First-principles data

## Ga4AlP5 in I-4, (100) surface, 4.4 Å film
DFT (PBE) results
nearest-neighbor distance averaged over all atoms: 2.349 Å
slab thickness between the outermost nuclei: 3.300 Å
minimum interatomic distance: 2.242 Å

## Sn3Si2GeO12 in P2, No. 3
PBEsol+D3(BJ) results
remark: doubtful: it includes the strain energy of another functional's geometry
E_form: -2.0 eV/atom

## CaF2-type cobalt disilicide
DFT (LDA) results
density of states within about 0.4 eV of the Fermi energy: 0.366 states/eV per atom

## scheelite calcium tungstate, (001) surface, 8.6 Å film
DFT (PBE) results
ionization energy: 7.6 eV

## Cu5Pd in C2/m, No. 12, (100) surface, 19.0 Å film
MEAM (force field) results
surface formation energy: 1.0 J/m²

## manganese in Fm-3m, No. 225
SCAN results
density of states within about 0.4 eV of the Fermi energy: 1.276 states/eV per atom

## 2H-copper scandium oxide in P63/mmc, No. 194
DFT (PBE) results
mean atomic volume: 13 Å^3/atom
measured: volume 12.79 Å³/atom (250 K, diffraction)

## zinc telluride in F-43m, No. 216, (110) surface, 13.1 Å film
DFT (PBE) results
surface formation energy: 0.2 J/m²
measured: surface energy 0.56 J/m² ((110) face, fracture energy, fracture experiments)